Calculated properties

As measured, Li3Sb (P63/mmc) has a band gap of 1.0 eV (hexagonal, n-type photocathode). HSE06@PBE predicts that hexagonal lithium antimonide (space group P6_3/mmc) has a computed band gap of 0.98 eV. HSE06 gives Cl6Ge2LiRb (space group P4/mmm) (under 3 GPa) a computed band gap of 0.74 eV. PBE0@PBE gives InGa5P6 (space group P3m1) (+5.4% shear strain between [1-100] and [11-20]) a computed band gap of 2.05 eV. HSE06@PBE gives MgBeO2 (space group P3m1) a computed band gap of 6.29 eV. WC gives Cd2S2SeZn (space group I-4m2) (ε_biax = -0.5% in the (001) plane) a computed band gap of 0.90 eV. Experimentally, Mg0.5Zn0.5O (alloy) has a band gap of 4.5 eV (film). GLLB-SC predicts that MgO2Zn (space group P4/mmm) (-2.25% biaxial (100) strain at constant perpendicular cell length) has a computed band gap of 3.26 eV. PBE gives FeO6RuSb2 (space group C2/m) (under 10 GPa) a computed band gap of 0.00 eV. LDA predicts that Al3B5N8 (space group Pmm2) (under 1 GPa) has a computed band gap of 3.49 eV. revTPSS predicts that SeSn4Te3 (space group P4/mmm) (lattice parameters set to Pb4SeTe3 values) has a computed band gap of 0.00 eV. revPBE gives K6NbSbSe8 (space group R3) a computed band gap of 1.62 eV. When unstrained PbTe (cubic, Fm-3m) is measured, the band gap is 0.31 eV (298 K). GW (G0W0@PBE) predicts that altaite (lead telluride) (-2.4% uniaxial strain parallel to [001]) has a computed band gap of 0.96 eV. PBE gives Al5Cu4Pt3 (space group Cmm2) (lattice parameters set to Co3Cu4Al5 values) a computed band gap of 0.00 eV. GW (G0W0@PBE) gives Cl3K2Na (space group P-3m1) (ε_biax = +2.4% in the (0001) plane) a computed band gap of 7.72 eV. In the lab, LaGaO3 (Pnma) shows a band gap of 4.4 eV. HSE06@PBE predicts that LaGaO3 (space group Pm-3m) has a computed band gap of 5.05 eV. Measurements on Si0.5Ge0.5 (alloy, amorphous) find an optical gap of 1.45 eV (film, hydrogenated a-Si,Ge:H, about 50 at.% Ge, glow discharge, Tauc plot). HSE06 predicts that SiGe (space group Pmna) (-3% biaxial strain in the (001) plane, other dimensions held) has a computed band gap of 0.74 eV. HSE06@PBE gives MgZnSi2O6 (space group R3) a computed band gap of 6.96 eV. PBE0 gives AsB2Sb (space group P-4m2) a computed band gap of 2.12 eV. SCAN gives AlAsGaN (space group Pmm2) (+5.4% [001]/[100] shear strain) a computed band gap of 0.00 eV. Measurements on In2O3 (cubic, Ia-3) find a band gap of 2.8 eV. HSE06@PBE predicts that Rh2O3(II)-type indium oxide has a computed band gap of 2.17 eV. Experimentally, unstrained ZrSiO4 (phase not stated) has a band gap of 6.5 eV (approximate). HSEsol gives ZrSiO4 (zirconium silicate) (space group P2) (lattice parameters set to TiSiO4 values) a computed band gap of 6.52 eV. In experiments on InTe (P63/mmc), the band gap is 2.1 eV (film, 1 layer, scanning tunnelling spectroscopy). PBE+D4 gives InTe (space group P63/mmc) (at 2 GPa) a computed band gap of 0.30 eV. PBEsol+D3(BJ) predicts that MgCdSSe (space group P3m1) has a computed band gap of 1.25 eV. rSCAN predicts that sinoite (disilicon dinitride oxide) (ε_biax = -0.5% in the (001) plane) has a computed band gap of 5.53 eV. LAK predicts that WMo2Si6 (space group C222) (-1.5% biaxial strain in the (001) plane) has a computed band gap of 0.24 eV.